Crystal; Symmetry; System; Theory; Remark; Result; measured
orthorhombic In4Rh6TiHf; Amm2, #38; biaxially strained by -1% in the (001) plane; r²SCAN; -; "cell parameter a 6.735 Å; lattice parameter b 4.339 Å; length of lattice vector c 13.30 Å; density ρ 11.13 g/cc; ⟨dNN⟩ 2.710 Å; minimum first-shell coordination distance d_min of Rh 2.667 Å"; -
TaNb2VO10; Cm; at 2 GPa; r²SCAN; -; "cell parameter a 7.576 Å; lattice parameter b 7.470 Å; length of lattice vector c 6.870 Å; density ρ 5.282 g/cc; ⟨dNN⟩ 1.850 Å; minimum first-shell coordination distance d_min of Nb 1.865 Å"; -
trigonal Sb4TeSe3Cl4; P3m1, #156; -; HSE06+D3; -; "cell parameter a 8.135 Å; length of lattice vector c 6.309 Å; density ρ 4.562 g/cc; ⟨dNN⟩ 2.669 Å; minimum first-shell coordination distance d_min of Cl 2.565 Å; longest Cl–X distance (X = first-shell neighbor) 3.115 Å"; -
tetragonal ZrSc2Mg; P4/mmm, #123; -; r²SCAN; -; "cell parameter a 3.289 Å; length of lattice vector c 8.802 Å; density ρ 3.583 g/cc; ⟨dNN⟩ 3.192 Å"; -
monoclinic C2H9N4O4P; Cc, #9; under 1 GPa; HSE06+D3; -; "cell parameter a 6.537 Å; lattice parameter b 6.555 Å; length of lattice vector c 16.03 Å; density ρ 1.792 g/cc; ⟨dNN⟩ 1.139 Å; minimum first-shell coordination distance d_min of N 1.012 Å"; C2H9N4O4P (Cc): a = 6.698, b = 6.834, c = 16.344 Å (single crystal, 293 K, single-crystal X-ray diffraction, on the paper's own axes)
monoclinic Si7C; Pm, #6; biaxially strained by +3% in the (100) plane; r²SCAN; -; "cell parameter a 5.990 Å; lattice parameter b 3.731 Å; length of lattice vector c 6.522 Å; density ρ 2.377 g/cc; ⟨dNN⟩ 2.166 Å; minimum first-shell coordination distance d_min of Si 1.950 Å"; -
monoclinic Ni2PtCo3FeMn; P2/m, #10; -; GGA-PBEsol; -; "cell parameter a 5.065 Å; lattice parameter b 3.528 Å; length of lattice vector c 5.085 Å; density ρ 10.97 g/cc; ⟨dNN⟩ 2.469 Å; β (conventional cell) 90.19 deg"; -
Ag5Cu3; P2/m; -; r²SCAN; -; "cell parameter a 6.936 Å; lattice parameter b 2.824 Å; length of lattice vector c 6.981 Å; density ρ 10.01 g/cc; ⟨dNN⟩ 2.608 Å; β (conventional cell) 117.7 deg"; -
Sn2Mo2Se3Te5; Cm; at 8 GPa; r2SCAN+rVV10; -; "cell parameter a 25.32 Å; lattice parameter b 3.424 Å; length of lattice vector c 6.798 Å; density ρ 7.689 g/cc; ⟨dNN⟩ 2.622 Å; mean bond length between the Sn site and its 6 nearest neighbours 2.901 Å"; -
tetragonal Ga6CoBa; P4/mmm, #123; under 5 GPa; r²SCAN; -; "cell parameter a 4.224 Å; length of lattice vector c 8.069 Å; density ρ 7.090 g/cc; ⟨dNN⟩ 2.575 Å; minimum first-shell coordination distance d_min of Co 2.463 Å; longest Co–X distance (X = first-shell neighbor) 2.463 Å"; -
rhombohedral CaSiF6; R-3, #148; -2% [0001] uniaxial strain; HSE; doubtful: the pseudopotential, basis or grid may have caused an error; "cell parameter a 5.519 Å; density ρ 2.565 g/cc"; "unstrained CaSiF6 (R-3): a = 5.35, c = 13.583 Å (laboratory powder X-ray diffraction); unstrained CaSiF6 (phase not stated): density 2.66 g/cm³ (291 K)"
orthorhombic MoWC; Pca21, #29; -0.8% [001] uniaxial strain; r²SCAN; -; "cell parameter a 6.080 Å; lattice parameter b 4.743 Å; length of lattice vector c 5.172 Å; density ρ 12.99 g/cc; ⟨dNN⟩ 2.096 Å; minimum first-shell coordination distance d_min of C 2.096 Å"; -
Sr4N2HBr; R-3m; -; r²SCAN; -; "cell parameter a 3.879 Å; length of lattice vector c 40.93 Å; density ρ 4.292 g/cc; ⟨dNN⟩ 2.723 Å"; -
orthorhombic IrCo3Mo4; Pmm2, #25; under 4 GPa; r²SCAN; -; "cell parameter a 4.282 Å; lattice parameter b 5.288 Å; length of lattice vector c 4.633 Å; density ρ 11.91 g/cc; ⟨dNN⟩ 2.597 Å; minimum first-shell coordination distance d_min of Mo 2.579 Å"; -
orthorhombic Sc2YSi4; Immm, #71; -; GGA-PBEsol; -; "cell parameter a 3.764 Å; lattice parameter b 3.962 Å; length of lattice vector c 16.83 Å; density ρ 3.852 g/cc; ⟨dNN⟩ 2.540 Å"; -
Ba3Ga2Ge2; Immm; -2.4% biaxial strain in the (001) plane; r²SCAN; -; "cell parameter a 4.231 Å; lattice parameter b 4.964 Å; length of lattice vector c 20.13 Å; density ρ 5.472 g/cc; ⟨dNN⟩ 2.915 Å; minimum first-shell coordination distance d_min of Ge 2.547 Å"; -
monoclinic BiNiLaBaO6; Cm, #8; -; GGA-PBEsol; -; "cell parameter a 9.841 Å; lattice parameter b 5.721 Å; length of lattice vector c 5.805 Å; density ρ 7.874 g/cc; ⟨dNN⟩ 2.078 Å; β (conventional cell) 124.3 deg"; -
orthorhombic Ba2SO; Pnnm, #58; -; HSE; -; "cell parameter a 7.389 Å; lattice parameter b 7.578 Å; length of lattice vector c 3.886 Å; density ρ 4.926 g/cc; ⟨dNN⟩ 2.768 Å"; -
monoclinic ZrTeSe4; C2/m, #12; biaxially strained by -1.5% in the (100) plane; HSE06+D3; -; "cell parameter a 14.24 Å; lattice parameter b 3.780 Å; length of lattice vector c 6.679 Å; density ρ 5.578 g/cc; ⟨dNN⟩ 2.695 Å; minimum first-shell coordination distance d_min of Te 2.740 Å"; -
orthorhombic Pt2MoW; Cmmm, #65; -; r²SCAN; -; "cell parameter a 5.432 Å; lattice parameter b 8.283 Å; length of lattice vector c 2.715 Å; density ρ 18.21 g/cc; ⟨dNN⟩ 2.715 Å"; -
Pt4CoCuAl6; I4/mmm; -1% biaxial strain in the (001) plane; r²SCAN; -; "cell parameter a 4.267 Å; length of lattice vector c 17.91 Å; density ρ 10.84 g/cc; ⟨dNN⟩ 2.562 Å; minimum first-shell coordination distance d_min of Al 2.535 Å; longest Al–X distance (X = first-shell neighbor) 3.108 Å"; -
GaAl3P3As; P3m1; -; HSE; -; "cell parameter a 3.893 Å; length of lattice vector c 12.80 Å; density ρ 3.148 g/cc; ⟨dNN⟩ 2.381 Å"; -
arsenopyrite-type FeAsSe; -; -; HSE; -; "cell parameter a 5.842 Å; lattice parameter b 5.840 Å; length of lattice vector c 5.884 Å; density ρ 7.552 g/cc; ⟨dNN⟩ 2.321 Å; β (conventional cell) 113.2 deg"; a = 5.959, b = 5.875, c = 5.998 Å (synchrotron powder X-ray diffraction, on the paper's own axes), density 7.24 g/cm³ (arsenopyrite type, 298 K, X-ray density)
rhombohedral Al4C3; R-3m, #166; -; r²SCAN; -; "cell parameter a 3.334 Å; length of lattice vector c 24.92 Å; density ρ 2.988 g/cc; ⟨dNN⟩ 1.961 Å"; a = 3.338, c = 24.989 Å (X-ray diffraction), density 2.99 g/cm³ (specific gravity)